Mg2CuGeO4 (Cm)
functional: DFT-LDA
remark: doubtful: it includes the strain energy of another functional's geometry
formation energy per atom: -1.9 eV per atom

In<sub>2</sub>Mg<sub>2</sub>O<sub>5</sub> (#194)
functional: MACE-MPA-0 (machine-learned potential)
C<sub>44</sub>: 45.80 GPa
Voigt-Reuss-Hill Poisson ratio ν<sub>VRH</sub>: 0.346
speed of sound (longitudinal, polycrystalline): 6.013 km/s
aggregate shear-wave velocity V<sub>S</sub>: 2.914 km/s
Debye temperature (elastic): 410.4 K

W<sub>7</sub>Ru (#229)
functional: r2SCAN meta-GGA
formation energy per atom: 0.1 eV per atom

K<sub>2</sub>Si<sub>2</sub>O<sub>5</sub> (#88), -1% biaxial strain in the (110) plane
functional: DFT (PBEsol)
volume per atom: 16 Å³/atom
experimental value: unstrained K2Si2O5 (Cc): volume 15.15 Å³/atom (150 K, diffraction)

HfZrSi2 (P21/m)
functional: DFT (PBEsol)
volume per atom: 17 Å³/atom

YSc<sub>3</sub>BN<sub>5</sub> (#160)
functional: DFT (PBE)
volume per atom: 11 Å³/atom

ordered In<sub>0.5</sub>Ga<sub>0.5</sub>Se (#187), -0.8% biaxial strain in the (0001) plane
functional: PBE+D3(BJ)
harmonic mean of the directional hole effective masses: 0.200 mₑ
E<sub>strained</sub> − E<sub>unstrained</sub>: 1.057 meV atom⁻¹
mean in-plane normal stress in the tension-positive convention: -0.739 GPa

ordered Ga<sub>0.5</sub>Al<sub>0.5</sub>P (#156), +1.6% uniaxial strain along [0001]
functional: GFN1-xTB (tight binding)
E<sub>strained</sub> − E<sub>unstrained</sub>: 2.271 meV atom⁻¹
tension-positive uniaxial stress: 2.058 GPa

ZrSiC<sub>2</sub> (#156), P3m1 order with 12% unlike pairs
functional: WC
remark: doubtful: it includes the strain energy of another functional's geometry
formation energy per atom: -0.1 eV per atom

ZrGe<sub>3</sub>O<sub>8</sub> (#13), P2/c order with 50% unlike pairs
functional: r²SCAN0
computed E<sub>gap</sub>: 5.5 eV

ordered Cd<sub>0.75</sub>Zn<sub>0.25</sub>S<sub>0.75</sub>Se<sub>0.25</sub> (#160)
functional: PET-OMAD-S (machine-learned potential)
formation energy per atom: -0.6 eV per atom

InAu<sub>3</sub>Sb (#10)
functional: DFT (PBEsol)
volume per atom: 22 Å³/atom

MoTiSr<sub>2</sub>O<sub>6</sub> (#225), on the lattice of Sr2MnMoO6
functional: r2SCAN meta-GGA
average nearest-neighbor distance: 2.146 Å
average Ti-site bond length (6 nearest neighbors): 1.981 Å

ordered Ga<sub>0.5</sub>Al<sub>0.5</sub>As (#156)
functional: PET-OMat-S (machine-learned potential)
volume per atom: 24 Å³/atom

MoWAl (#44), at 16 GPa
functional: EAM (force field)
volume per atom: 16 Å³/atom

Ti2Al3C4 (P63/mmc), on the lattice of Zr2Al3C4
functional: r2SCAN meta-GGA
electronic density of states near the Fermi level (within about 0.4 eV): 0.178 states/eV per atom

TaSbO<sub>5</sub> (#107)
functional: vdW-DF-cx
computed direct band gap: 2.028 eV

NbSr<sub>2</sub>NaS<sub>6</sub> (#225)
functional: DFT (PBEsol)
theoretical density: 3.428 g cm⁻³
average nearest-neighbor distance: 2.612 Å
a-axis lattice constant: 9.785 Å
average Nb-site bond length (6 nearest neighbors): 2.385 Å

TiSc<sub>2</sub>SrO<sub>6</sub> (#123)
functional: MACE-MPA-0 (machine-learned potential)
lowest ω<sub>opt</sub>(Γ) (< 0 if imaginary): -327.9 cm^-1

K2Ta2P3Cl3 (Amm2)
functional: MACE-MPA-0 (machine-learned potential)
remark: without LO-TO splitting
highest optical phonon frequency at Γ: 314 cm^-1

orthorhombic NiSi (#62)
functional: DFT (PBE)
a-axis lattice constant: 5.197 Å
b-axis length: 3.341 Å
c lattice constant: 5.631 Å
theoretical density: 5.896 g cm⁻³
average nearest-neighbor distance: 2.288 Å
shortest Ni–neighbor distance in the first coordination shell: 2.288 Å
experimental value: a = 5.182, b = 3.334, c = 5.619 Å (powder X-ray diffraction, on the paper's own axes), density 5.97 g/cm³ (orthorhombic, calculated from X-ray lattice constants)

AsSbS<sub>3</sub>, 2D sheet
functional: rSCAN
remark: doubtful
E<sub>vac</sub> − E<sub>VBM</sub>: 6.1 eV

LaScAl2O6 (R32)
functional: AM05
electron effective mass m*: 2.12 mₑ

Cu (#225)
functional: RPBE
incompressibility: 121 GPa
experimental value: bulk modulus 137 GPa (fcc, 298 K)

MoN (#194), -4.5% uniaxial strain along [0001]
functional: DFT (PBE)
a-axis lattice constant: 2.898 Å
c lattice constant: 10.90 Å
theoretical density: 9.213 g cm⁻³
average nearest-neighbor distance: 2.146 Å
shortest N–neighbor distance in the first coordination shell: 2.135 Å
longest N–X distance (X = first-shell neighbor): 2.181 Å
experimental value: unstrained MoN (hexagonal): density 9.2 g/cm³ (298 K)

Mo<sub>2</sub>WS<sub>4</sub>Se<sub>2</sub> (#8), +1.5% uniaxial strain along [010]
functional: GFN1-xTB (tight binding)
computed direct band gap: 1.819 eV

Ta<sub>2</sub>HfC<sub>3</sub> (#63)
functional: DFT-LDA
remark: doubtful: it includes the strain energy of another functional's geometry
configurational energy (I4/mmm ordering taken as zero): -7.827 meV atom⁻¹

NbSnPb<sub>2</sub>O<sub>6</sub> (#123), at 10 GPa
functional: DFT-LDA
a-axis lattice constant: 3.970 Å
c lattice constant: 7.930 Å
theoretical density: 9.594 g cm⁻³
average nearest-neighbor distance: 2.138 Å
shortest O–neighbor distance in the first coordination shell: 1.957 Å
longest O–X distance (X = first-shell neighbor): 2.008 Å

ordered Sn<sub>0.375</sub>Si<sub>0.125</sub>Ge<sub>0.5</sub> (#156), -1% biaxial strain in the (11-20) plane
functional: DFT (PBE)
lowest ω<sub>opt</sub>(Γ) (< 0 if imaginary): 29.30 cm^-1

PdBrCl (#9), -1% uniaxial strain along [100]
functional: rev-vdW-DF2
computed E<sub>gap</sub>: 0.6 eV

ordered Sn<sub>0.5</sub>Si<sub>0.5</sub>C (#156)
functional: DFT-LDA
electron effective mass m*: 0.35 mₑ

BiSnInAg<sub>9</sub> (#156)
functional: DFT-LDA
electronic density of states near the Fermi level (within about 0.4 eV): 0.329 states/eV per atom